Calculated properties

PET-OMat-S+D3(BJ) (machine-learned potential) predicts that BeZn3S2Te2 in Amm2 has a bulk modulus K of 61 GPa. HSE06 hybrid DFT predicts that body-centered tetragonal zinc monoxide (+0.8% uniaxial strain parallel to [001]) has a calculated Eg of 2.36 eV. Experimentally, unstrained ZnO (phase not stated) has a band gap of 3.37 eV (intrinsic ZnO). DFT (PBEsol) gives Ag2CuSiTe4 in I-42m (+3% uniaxial strain parallel to [001]) (remark: without LO-TO splitting) a maximum zone-center phonon frequency (no LO-TO splitting) of 319 1/cm. DFT (PBEsol) predicts that LiAgTe in F-43m has a lowest Γ-point phonon frequency excluding acoustic modes (imaginary reported as negative) of 123.1 1/cm. HSE06 hybrid DFT gives InGa6P7 in R3m (-1% (0001) biaxial strain) a calculated Eg of 1.89 eV. DD-r2SCANH predicts that Sr2YAuO6 in Fm-3m (on the lattice of Ba2YAuO6) has a calculated min. direct gap of 3.833 eV. r2SCAN meta-GGA predicts that GeTe2 in P-3m1 has a volume of 27.6 Å3/atom. MACE-MPA-0 (machine-learned potential) gives Rh3CuAl4 in P4/mmm (remark: without LO-TO splitting) a maximum zone-center phonon frequency (no LO-TO splitting) of 349 1/cm. DFT (PBEsol) predicts that VCo3S4 in P-43m has an enthalpy of formation of -0.61 eV atom⁻¹. HSE06 hybrid DFT predicts that Co3NiSi2 in P-4m2 has an electronic DOS in a window of about ±0.4 eV centered on the Fermi energy of 0.502 states/eV per atom and a highest zone-center phonon frequency of the computed cell of 435.1 1/cm. r2SCAN meta-GGA gives Li2CaMgBr4Cl2 in P1 (+2% uniaxial strain parallel to [010]) a static εr of 8.8. DFT (PBEsol) predicts that TaNi2Ga in Fm-3m has an electronic DOS in a window of about ±0.2 eV centered on the Fermi energy of 0.544 states/eV per atom, an average vF of 3.642 10⁵ m/s, a G_VRH of 45.60 GPa, a VRH Young's modulus of 127.8 GPa, a C11 of 234.3 GPa and a C12 of 205.3 GPa. r2SCAN+rVV10 predicts that tetradymite Bi2Te2S (-1% uniaxial strain parallel to [11-20]) has a strain energy of 0.631 meV atom⁻¹ and a uniaxial stress (+ tensile, − compressive) of -0.629 GPa. HSE06 hybrid DFT predicts that NbMo3Al4 in Pm has an enthalpy of formation of -0.20 eV atom⁻¹. DFT-LDA gives Mg5Li in P-62m (lattice fixed to that of Mg5Zn) a calculated Eg of 0.00 eV. r2SCANh+SOC gives RbTlSb2S4 in C2 a calculated Eg of 1.99 eV. PET-MAD-S 1.6 (machine-learned potential) predicts that rubidium zinc bromide (Rb2ZnBr4) in I4/mmm has a volume of 33.5 Å3/atom. Measurements on Rb2ZnBr4 (Pna21) find a volume of 35.64 Å³/atom (diffraction). WC gives Na2ScCl5 in P4/mmm a lowest Γ-point phonon frequency excluding acoustic modes (imaginary reported as negative) of -84.85 1/cm. rev-vdW-DF2 predicts that r-BN in R3m (at 4.5 GPa) has a lowest Γ-point phonon frequency excluding acoustic modes (imaginary reported as negative) of 717.2 1/cm, a κph(300 K) perpendicular to the c axis of 524.8 W/mK and an average κL at 300 K (isotopically pure) of 418.3 W/mK. Measurements on BN (h-BN, P63/mmc) at ambient pressure find a thermal conductivity of 602 W/(m K) (in the basal plane, 298 K, trilayer, uncertainty 247). HSE06 hybrid DFT gives TiPt6Pd in P4/mmm a lowest Γ-point phonon frequency excluding acoustic modes (imaginary reported as negative) of 87.14 1/cm. HSE06 hybrid DFT predicts that CaAu2GaGe in I4mm has a volume of 20.6 Å3/atom. DFT (PBEsol) gives GePb2Si2C4Sn in P1 an enthalpy of formation of 0.69 eV atom⁻¹. DFT (PBEsol) gives Ag5Se in P-62m an electronic DOS in a window of about ±0.2 eV centered on the Fermi energy of 0.159 states/eV per atom, an orientationally averaged unscreened plasma frequency of 3.904 eV, a bare in-plane plasma frequency ωp,ab of 3.233 eV, an unscreened plasma frequency along c of 4.981 eV, a directionally averaged resistivity–mean free path product of 26.32 10⁻¹⁶ Ω m² and a product of resistivity and electron mean free path in the ab plane of 37.87 10⁻¹⁶ Ω m². DFT (PBEsol) gives CdZnSn2As4 in I-4 (under an applied pressure of 4.5 GPa) a volume of 24.7 Å3/atom.